r2SCAN+rVV10 predicts that In5P3S3 (space group Pmm2, No. 25) has a shear modulus G of 18 GPa and a Young's modulus of 46 GPa.

HSE06 predicts that Ba2AgScO4 (space group P4/mmm, No. 123) has a computed min. direct gap of 3.30 eV.

r2SCAN+rVV10 predicts that IrMoSb4C6O6F26 (space group P1, No. 1) has a density of 3.72 g/cm³, an energy relative to competing phases of 164 meV per atom and an atomization energy per atom of 4.45 eV/atom.

a learned potential (on structures that it relaxed and DFT didn't) predicts that Bi2Fe4O9 (space group Pbam, No. 55) (ion: Cu, by: interstitial, directions: 1) has a copper interstitial migration energy along the most favorable pathway (machine-learning potential) of 0.856 eV.

r2SCAN gives ordered Hf0.5Zr0.5C (110) (space group P4/mmm, No. 123) (remark: on (110), O next to Hf, H to C) an E_ads(dissociated H2O, adjacent fragments, r2SCAN) of -1.17 eV.

G0W0 from r2SCAN (with r2SCAN's spin-orbit coupling added) predicts that CaZnSe2 (space group P-4m2, No. 115) has a computed Eg^dir (G0W0+SOC) of 3.20 eV and a computed G0W0+SOC direct–fundamental gap difference of 0.14 eV.

HSE06 gives SnP4O12 (space group Pbcn, No. 60) a computed band gap of 5.7 eV.

HSE06 gives perovskite PrScO3 an E_form of -3.6 eV/atom.

r2SCAN+rVV10 gives Ni7Si3 (space group C2/m, No. 12) a density of 7.83 g/cm³, an energy relative to competing phases of 33 meV per atom, an atomization energy per atom of 5.35 eV/atom and a total DOS at the Fermi energy of 0.50 per eV per atom.

r2SCAN+rVV10 predicts that LiZn2GaS4 (space group I-42m, No. 121) has a density of 3.59 g/cm³, an energy relative to competing phases of 2 meV per atom and an atomization energy per atom of 3.62 eV/atom.

r2SCAN predicts that ScNi2Ge (331) (space group Fm-3m, No. 225) (spin polarization neglected) has a work function of 3.6 eV.

r2SCAN gives ZnGaAlTe4 (space group I-4) a shear modulus G of 22 GPa and a Young's modulus of 55 GPa.

r2SCAN+rVV10 predicts that AgC6F5 (space group Cmcm, No. 63) has a density of 3.04 g/cm³, an energy relative to competing phases of 391 meV per atom and an atomization energy per atom of 5.14 eV/atom.

r2SCAN gives Ni13Ir3 (space group Amm2) a net magnetic moment μ of 0.8 μB per atom.

r2SCAN gives LiTaO2 (space group P63/mmc) a cell volume per atom of 10 Å^3/atom.

r2SCAN0 gives HfO2 (space group P-43m) (no spin) an E_form of -3.8 eV/atom. As measured, HfO2 (phase not stated) has a formation enthalpy of -1118 kJ/mol (298 K).

r2SCAN+rVV10 gives HfTi2Ge (space group Cmcm, No. 63) a net magnetic moment μ of 0.0 μB per atom.

r2SCAN+rVV10 predicts that Zn3Al2Te6 (21-1) (space group C2, No. 5) has a surface energy per unit area of 0.5 J m-2.

r2SCAN gives RbInTe2 (110) (space group I4/mcm, No. 140) a surface energy per unit area of 0.2 J m-2.

r2SCAN0 predicts that LuYO3 (space group P63/mmc) has a computed min. direct gap of 5.86 eV, a density of 7.13 g/cm³ and an energy relative to competing phases of 85 meV per atom.

r2SCAN gives In3GeO6 (space group R-3, No. 148) a density of 6.68 g/cm³, an energy relative to competing phases of 123 meV per atom and an atomization energy per atom of 4.49 eV/atom.

HSE06 predicts that Zn7Ni8CrO16 (space group C2/m, No. 12) has a maximum atomic magnetic moment μ_max of 3.14 μ_B, a magnetisation μ0M of 0.00 T and an energy of the lowest non-ferromagnetic order relative to the ferromagnetic state of -12 meV per magnetic atom.

r2SCAN predicts that a neutral iron-site vacancy (VFe) in Fe3Ir8 (space group C2/m, No. 12) has a change in total cell magnetization due to one vacancy of -3.11 μ_B.

r2SCAN predicts that ScNi5 (10-10) (space group P6/mmm, No. 191) has an Ead (intact H2O, r2SCAN) of -0.89 eV.

an estimate of Ce³⁺'s light (PBEsol ΔSCF and a learned potential's force constants) gives Ba2Si3O8 (space group P21) an estimated Ce³⁺ Stokes shift of 0.21 eV and an estimated bandwidth of each component of the Ce³⁺ emission doublet at room temperature of 184 meV.

r2SCAN predicts that In3AsO7 (021) (space group C222_1, No. 20) has a surface energy per unit area of 1.3 J m-2.

r2SCAN predicts that Hf5TaGe4 (211) (space group P4/m, No. 83) has a surface energy per unit area of 1.9 J m-2.

r2SCAN predicts that LiIrB (space group Fddd, No. 70) has an E_form of -0.6 eV/atom.

r2SCAN gives Ni3Ir (space group Pnma, No. 62) a net magnetic moment μ of 0.7 μB per atom.

r2SCAN predicts that Ca4TiN4 (space group P-1) has an E_form of -1.4 eV/atom.

r2SCAN+rVV10 gives Sc8ZrN6 (space group R-3) a computed band gap of 0.0 eV.

HSEsol predicts that YAg8Ga7Te8S8 (space group P1, No. 1) has a computed band gap of 1.6 eV.